Calculated properties

HSE06 predicts that TiWZn4 (P4/mmm) (remark: without LO-TO splitting) has a top optical phonon of 228 cm-1.

PBEsol predicts that V2AsC (P6_3/mmc, #194) has a density of states within about 0.2 eV of the Fermi level of 0.591 states/eV per atom.

PBEsol gives InPtTiLi (F-43m, #216) a lowest optical phonon at the zone centre (negative if imaginary) of 161.4 cm⁻¹, a mean electronic relative permittivity of 21.45, a mean lattice thermal conductivity at 300 K of 8.257 W/(m K), a mean lattice thermal conductivity at 300 K with a single isotope of each element of 8.330 W/(m K), a long-wavelength refractive index (mean over directions) of 4.631 and a birefringence (extraordinary less ordinary index) of 0.000.

HSE03 gives MoZrSe3Te (P3m1, #156) (+1% (0001) biaxial strain) a density of states within about 0.2 eV of the Fermi level of 0.240 states/eV per atom.

MACE-MPA-0 (machine-learned potential) predicts that In3Al3Co4Mn2 (I4/mmm, #139) has a lowest optical phonon at the zone centre (negative if imaginary) of 82.22 cm⁻¹.

rVV10 predicts that Pt3HfS8 (P-3m1, #164) (-1.5% (0001) biaxial strain) has a lowest optical phonon at the zone centre (negative if imaginary) of 21.48 cm⁻¹.

HSE06 predicts that RhMgSb (F-43m, #216) has an energy of formation of -0.66 eV/atom.

DD-RSH-CAM predicts that SnTeS4 (P2/m, #10) has a calculated band gap of 1.37 eV.

optB88-vdW gives BaRh2GaAs (I4mm) (+1% biaxial strain in the (100) plane) a volume of 22.1 Å³/atom.

PBEsol predicts that Sr2SbBr (R-3m, #166) has a lowest optical phonon at the zone centre (negative if imaginary) of 57.30 cm⁻¹.

vdW-DF2 gives Mg2SnSiO6 (R3) a volume of 10.6 Å³/atom.

PET-OMat-S (machine-learned potential) gives In6NPSb4 (Pmm2, #25) a shear modulus (Hill average) of 21.88 GPa, a Young's modulus (Hill average) of 56.35 GPa, a Poisson's ratio (Hill average) of 0.288, a longitudinal speed of sound in a polycrystal of 3.642 km/s, a transverse speed of sound in a polycrystal of 1.989 km/s and an elastic Debye temperature of 211.2 K.

r2SCAN predicts that Sr2Ca2SbBiO (I4mm, #107) (-2% axial strain in the [001] direction) (remark: doubtful) has a static permittivity of 17.5.

PBEsol predicts that CdAgCsO2 (C2/m, #12) (remark: doubtful) has a static permittivity of 10.6.

PBEsol+D3 predicts that AuLaSrSTe2 (Cmcm, #63) has a mean electron mass of 0.20 m_e.

PET-OMat-S (machine-learned potential) gives Ga3Cu2La (P6/mmm, #191) (-1.6% (10-10) biaxial strain) (remark: without LO-TO splitting) a top optical phonon of 241 cm-1.

MACE-MPA-0+D3(BJ) (machine-learned potential) gives Ca2O2BrCl (C2/m) an energy of formation of -2.40 eV/atom.

r2SCAN+SOC gives Al2AuNb (P4/mmm, #123) (+2% (100) biaxial strain) a volume of 16.4 Å³/atom.

MACE-MPA-0+D3(BJ) (machine-learned potential) gives Zr2HfS2Se4 (P3m1, #156) (under 6 GPa) a volume of 21.1 Å³/atom.

PBEsol gives In4YN5 (I-4m2, #119) an elastic constant C33 of 158.9 GPa, an elastic constant C44 of 55.76 GPa, a Poisson's ratio (Hill average) of 0.353, a longitudinal speed of sound in a polycrystal of 5.389 km/s, a transverse speed of sound in a polycrystal of 2.566 km/s and an elastic Debye temperature of 341.4 K.

r2SCAN gives In3Hg2Au3Te8 (P-4, #81) (remark: without LO-TO splitting) a top optical phonon of 165 cm-1.

HSE06 gives AsGaO2S (P4mm, #99) a density of 4.910 g/cm³, a mean distance to the nearest neighbour of 2.045 Å, a lattice constant a of 3.590 Å, a lattice constant c of 5.477 Å and a mean distance from the As site to its 4 nearest neighbours of 2.125 Å.

HSE06 predicts that Ga3Ca (Pm-3m, #221) has a bulk modulus of 46 GPa.

r2SCAN predicts that Pb2CuAs3 (Cc, #9) (+1.5% (010) biaxial strain) has a lowest optical phonon at the zone centre (negative if imaginary) of 37.13 cm⁻¹.

HSE06+BSE gives lanthanum lutetium oxide (LaLuO3) (R-3, #148) (remark: doubtful) a binding energy of the lowest direct exciton of 0.543 eV and a refractive index at 589 nm with excitons of 2.100.

Measurements on SrIn2P2 (P63/mmc) find a volume of 25.86 Å³/atom (90 K, diffraction). r2SCAN predicts that SrIn2P2 (R-3m) has a volume of 26.4 Å³/atom.

PBEsol predicts that CaCd4Se4Te (Cm) has a density of states within about 0.4 eV of the Fermi level of 0.256 states/eV per atom and a highest zone-centre vibration of the computed cell of 205.6 cm⁻¹.

r2SCAN predicts that CuNi2Zr (I-4m2, #119) has a density of states within about 0.2 eV of the Fermi level of 0.281 states/eV per atom, a mean Fermi velocity of 5.693 10⁵ m/s, a Drude plasma energy (mean over directions) of 4.392 eV, a Drude plasma energy (in the basal plane) of 4.922 eV, a Drude plasma energy (along c) of 3.070 eV and a resistivity times mean free path, ρλ (mean over directions) of 15.50 10⁻¹⁶ Ω m².

WC predicts that Co4AgNb (F-43m, #216) (remark: doubtful) has a net moment of 0.47 μB/atom.

PET-OMat-S (machine-learned potential) predicts that Ga7N2P2As3 (R3m) (-0.75% biaxial strain in the (0001) plane) has an energy relative to the unstrained cell of 1.147 meV/atom and a mean in-plane stress, positive in tension of -1.259 GPa.

r2SCAN gives BeCdSSe (Cm, #8) an energy of formation of -0.81 eV/atom.

PBEsol gives Cd3ZnSe2Te2 (Amm2) a mean electron mass of 0.05 m_e.